Simulation summary

Crystal & Symmetry & Case & Method & Result & measured \\
\hline
β-nickel pyroarsenate & - & (111) surface, O-terminated, with O and Ni beneath, from the bulk band edges & r²SCAN+U & IP 7.96 eV & - \\
Ag$_{3}$CrF$_{7}$ & Cm & (110) surface, AgF-terminated, with F, Ag and F beneath & r²SCAN & work function Φ 7.48 eV & - \\
Y$_{4}$Si$_{2}$O$_{7}$S$_{3}$ & I4$_{1}$/amd & F replacing S, site 4a at 0 0.75 0.12, in the growth that favours it most & r²SCAN with HSE06 band edges & formation energy in the +1 charge state with the Fermi level at the valence band maximum -1.85 eV; formation energy in the 0 charge state with the Fermi level at the valence band maximum 1.62 eV & - \\
rubidium dihydrogen phosphite & P2$_{1}$/c & N replacing O, site 4e at 0.33 0.13 0.76 & r²SCAN with HSE06 band edges & number of unpaired spins in charge state +3 0.00; number of unpaired spins in charge state +1 0.00; number of unpaired spins in charge state 0 1; number of unpaired spins in charge state -1 0.00 & - \\
Hf$_{2}$PdSb$_{3}$ & P$\bar{4}$m2 & (100) surface, terminated by a half layer of HfSb$_{2}$, with HfPdSb beneath & r²SCAN & work function Φ 4.50 eV & - \\
Ag$_{2}$CdSiSe$_{3}$S & Cm & N replacing S, in the growth that favours it most & r²SCAN+rVV10 with HSE06 band edges & formation energy with the Fermi level at midgap 2.52 eV & - \\
LaNiO$_{3}$ & R$\bar{3}$c & - & r²SCAN & atomic volume 11.3 A^3/atom & volume = 11.30 Å³/atom (diffraction) \\
Sr$_{3}$BCNCl$_{2}$ & Pnma & (100) surface, Cl-terminated, with Cl beneath, from the bulk band edges & r²SCAN & IP 4.56 eV & - \\
BeSnAsP & Cc & (001) surface, terminated by a half layer of AsP, with BeSn beneath & r²SCAN & surface energy γ̄ (mean of top and bottom surfaces) 0.99 J/m^2; depth of empty surface states below the conduction band minimum 0.48 eV; isotropic part of the mean tensile surface stress 1.0 N/m & - \\
Sr$_{5}$CaO$_{6}$ & C2/m & (10$\bar{1}$) surface, Sr$_{5}$CaO$_{6}$-terminated, with Sr$_{5}$CaO$_{6}$ beneath, from the bulk band edges & r²SCAN & IP 4.02 eV & - \\
NiO2 & R-3m & (0001) surface, ending in O over Ni, from the bulk band edges & r²SCAN+U+rVV10 & IP 8.78 eV & - \\
Ba$_{2}$NiO$_{4}$ & I4/mmm & - & r²SCAN & formation energy per atom -2.09 eV/atom & - \\